First-principles data

Within HSE06, Pb5Te4Se (R-3m) is found to have a calculated band gap of 1.0 eV.

Within HSE06, IrSi7O16 (C2) is found to have a calculated band gap of 2.7 eV.

Hf3PtN (Cmcm) was studied in HSE06, where its calculated band gap equals 0.0 eV.

Within HSE06, AgZn2O(BO3) (P21/c) is found to have a calculated band gap of 2.7 eV.

Within HSE06, Cu2ZnSiSe2S2 (Pc) is found to have a calculated band gap of 2.6 eV.

Mg15HgCd8Te8Se16 (P1) was studied in HSEsol, where its calculated band gap equals 2.5 eV.

Within DD-r2SCANH with spin-orbit coupling, RbNa3Li12Ge4O16 (I4/m) is found to have a calculated band gap of 8.0 eV.

Within HSEsol, Sr8Ca15ScSb16 (Cm) is found to have a calculated band gap of 0.4 eV.

Within DD-r2SCANH with spin-orbit coupling, palmierite-type barium orthovanadate is found to have a calculated band gap of 6.7 eV. In the lab, Ba3V2O8 (R-3m) shows a band gap of 3.57 eV (powder, UV-vis diffuse reflectance).

Within G0W0 with spin-orbit coupling, SrCaAl4O8 (P21) is found to have a calculated band gap of 7.3 eV.

Within HSE06, TbP3S6 (P21/m) (remark: 4f levels left out) is found to have a calculated band gap of 1.0 eV.

Within HSE06, Zr15VO32 (P1) is found to have a calculated band gap of 2.9 eV.

LaTe2 (C2/m) was studied in HSE06, where its calculated band gap equals 1.8 eV.

Ti3GeO8 (Cmmm) was studied in HSE06, where its calculated band gap equals 3.2 eV.

Zn16RuSi15O48 (P1) was studied in HSE06, where its calculated band gap equals 2.7 eV.

Ba2CdS3 (Pnma) was studied in HSE06, where its calculated band gap equals 3.2 eV.

Within HSE06, SrMg2(PO4)2 (P21/c) is found to have a calculated band gap of 6.6 eV.

Na2HgSiTe4 (I-4) was studied in HSE06, where its calculated band gap equals 2.2 eV.

Sc2SeS2 (Immm) was studied in HSE06, where its calculated band gap equals 2.1 eV.

MgCd7Ga8P8S8 (P1) was studied in r2SCANh, where its calculated band gap equals 2.4 eV.

Within r2SCAN+rVV10, LaI4 (P-1) is found to have a calculated band gap of 1.9 eV.

Within r²SCAN, CdZnSn2As4 (I-4) is found to have a calculated band gap of 0.1 eV.

Within r²SCAN, Mg2Rh (I4/mmm) is found to have a calculated band gap of 0.0 eV.

Within HSE06, K3Mn2O8 (R-3m) is found to have a calculated band gap of 0.2 eV.